Simulation summary

PBEsol run on ZrGeO4 (P21/c) (remark: without LO-TO splitting) finished: highest optical phonon frequency at Γ = 774 cm^-1; vs experiment: ZrGeO4 (I41/a): highest zone-centre phonon = 802 cm⁻¹ (powder, Raman spectroscopy)
rev-vdW-DF2 run on Ta2Si3C3Sn2 (R3m), on the lattice of Ge2Si3C3Sn2 finished: electronic density of states near the Fermi level (within about 0.2 eV) = 0.638 states/eV per atom
LDA run on indium gallium aluminum nitride In3GaAlN5 (Cm) finished: m_e* = 0.11 m₀
PBEsol run on SrCaHf2O6 (P4/mmm), at 3 GPa finished: V/N = 13 Å3/atom
r2SCAN run on tetragonal PbTiO3 (P4mm) finished: theoretical band gap E_g = 2.1 eV
PBEsol run on Cs2LiIrC6N6 (Fm-3m), +1.2% biaxial strain in the (001) plane (remark: without LO-TO splitting) finished: highest optical phonon frequency at Γ = 2219 cm^-1
LDA run on trigonal PtBi2 (P31m) finished: electronic density of states near the Fermi level (within about 0.4 eV) = 0.413 states/eV per atom
PBEsol run on ordered Mg0.4Zn0.6O (Cm), +1.2% biaxial strain in the (001) plane finished: V/N = 12 Å3/atom
PBE run on CaLaRu2O6 (Fm-3m), on the lattice of BaLaRu2O6 finished: net spin moment = 0.3 μB per atom
PBEsol run on HfMoO4F2 (Pmmm) finished: electronic density of states near the Fermi level (within about 0.2 eV) = 0.246 states/eV per atom
PBE run on platinum carbide Pt4C (Pm-3m) finished: total DOS at the Fermi energy = 1.047 states/eV per atom
PBE run on yttrium scandium gallium nitride YScGaN3 (P3m1) finished: theoretical minimum vertical band gap = 1.795 eV
PBEsol run on 2H-AlN, +2.4% shear strain between [0001] and [11-20] finished: m_e* = 0.35 m₀
PBE run on gadolinium ruthenium nickel silicide GdRuNiSi2 (I-4m2), +0.75% uniaxial strain along [001] finished: V/N = 16 Å3/atom
PBE run on PtSi (Pm-3m) finished: ΔH_f = -0.2 eV per atom; vs experiment: PtSi (Pnma): formation enthalpy = -120 kJ/mol (298.15 K)
r2SCAN run on tungsten sulfide WS2, two-dimensional (2D) nanosheet, +0.75% biaxial strain in its plane finished: mean nearest-neighbour distance = 2.415 Å, thickness excluding van der Waals radii = 3.102 Å, shortest W nearest-neighbour distance = 2.415 Å, distance from W to its farthest first-shell neighbor = 2.415 Å
PET-OMat-S (machine-learned potential) run on Ga2NP (P3m1) finished: V/N = 16 Å3/atom
PW91 run on Ca-Lu-Zr-Cu compound CaLu2ZrCu4 (R-3m), -0.75% uniaxial strain along [0001] finished: theoretical band gap E_g = 0.0 eV
r2SCAN run on barium strontium zirconium oxide BaSrZr2O6 (P4/mmm), +3% biaxial strain in the (001) plane finished: V/N = 15 Å3/atom
rev-vdW-DF2 run on ordered Hg0.5Zn0.5Te (R3m) finished: V/N = 33 Å3/atom
HSE06@PBE run on orthorhombic tridymite (SiO2) (C2221), -2.4% uniaxial strain along [100] finished: theoretical band gap E_g = 7.4 eV; vs experiment: unstrained SiO2 (phase not stated): band gap = 9.0 eV (300 K)
PBE run on niobium carbide NbC (Fm-3m), on the lattice of HfC finished: elastic stiffness coefficient c44 = 150.5 GPa, VRH Poisson's ratio = 0.185, isotropic aggregate V_P = 7.642 km s⁻¹, aggregate shear-wave velocity V_S = 4.751 km s⁻¹, elastic Debye temperature θ_D = 672.1 K; vs experiment: unstrained NbC (Fm-3m): Poisson's ratio = 0.229; unstrained NbC (NaCl type, Fm-3m): Debye temperature = 637 K (298 K, diffraction, X-ray Debye-Waller factors); unstrained NbC (rock salt, Fm-3m): C44 = 150 GPa (single crystal)
LDA run on anatase TiO2 (I41/amd), +2% biaxial strain in the (001) plane, other dimensions held finished: E_strained − E_unstrained = 13.52 meV per atom, mean in-plane stress σ_∥ (positive = tensile) = 9.872 GPa
PBE run on CoNiSi2 (P4/mmm) finished: electronic density of states near the Fermi level (within about 0.2 eV) = 0.526 states/eV per atom
PET-OMAD-S+D3(BJ) (machine-learned potential) run on lithium scandium sulfide LiScS2 (R-3m), -1% biaxial strain in the (0001) plane finished: V/N = 16 Å3/atom
rev-vdW-DF2 run on alpha-AgF2, -3% uniaxial strain along [100] finished: electronic density of states near the Fermi level (within about 0.4 eV) = 0.577 states/eV per atom, E_strained − E_unstrained = 1.470 meV per atom, uniaxial stress (tension positive) = -1.006 GPa
LDA run on α-Ta2C (P-3m1), +2.4% biaxial strain in the (0001) plane (remark: without LO-TO splitting) finished: highest optical phonon frequency at Γ = 650 cm^-1
PBEsol run on HfZr2WC4 (Cm), +1% uniaxial strain along [001] finished: theoretical band gap E_g = 0.0 eV
PET-OMAD-S (machine-learned potential) run on InAlPAs (Pmm2) finished: V/N = 24 Å3/atom
PBEsol run on tin molybdenum oxide SnMoO5 (Amm2), at 15 GPa finished: distance from Sn to its farthest first-shell neighbor = 2.070 Å, volumetric strain = -7.354 %
PBEsol run on indium aluminum nitride InAl5N6 (Cm) finished: lattice constant a = 16.59 Å, unit-cell parameter b = 3.169 Å, lattice parameter c = 5.119 Å, calculated density = 4.119 g/cm³, mean nearest-neighbour distance = 1.906 Å, conventional-cell β = 90.26 degrees
PBE run on cadmium copper oxide Cd3CuO4 (C2/m) finished: net spin moment = 0.1 μB per atom